Simulation summary

Experiment gives unstrained RbCdCl3 (Pnma) a volume of 26.90 Å³/atom (diffraction). At the PET-OMat-S (machine-learned potential) level, RbCdCl3 (rubidium cadmium chloride) (P63/mmc) (biaxially strained by +0.75% in the (10-10) plane) shows a V/N of 31.3 A^3/atom. According to vdW-DF, CuGa2LiSe4 (I-4) (uniaxial [110] strain of +0.75%) has a V/N of 25.0 A^3/atom. In the lab, unstrained ZnO (P63mc) shows a volume of 11.90 Å³/atom (298 K, diffraction). According to rSCAN, zinc blende ZnO (uniaxial [001] strain of +2.4%) has a V/N of 11.9 A^3/atom. According to HSE06, Cu5SSc (P4/mmm) has a V/N of 14.9 A^3/atom. At the SevenNet-l3i5 (machine-learned potential) level, Ga2InN4Sb (R3m) shows a V/N of 14.3 A^3/atom. At the PET-OMAD-S (machine-learned potential) level, Al2Nb3TiW2 (I4mm) shows a V/N of 16.4 A^3/atom. When CO2 (Pa-3) is measured, the volume is 14.82 Å³/atom (150 K, diffraction). According to MACE-MPA-0 (machine-learned potential), CO2 (carbon dioxide) (C2) has a V/N of 9.7 A^3/atom. At the MACE-MPA-0 (machine-learned potential) level, AsOYZn (P4/nmm) shows a V/N of 17.4 A^3/atom.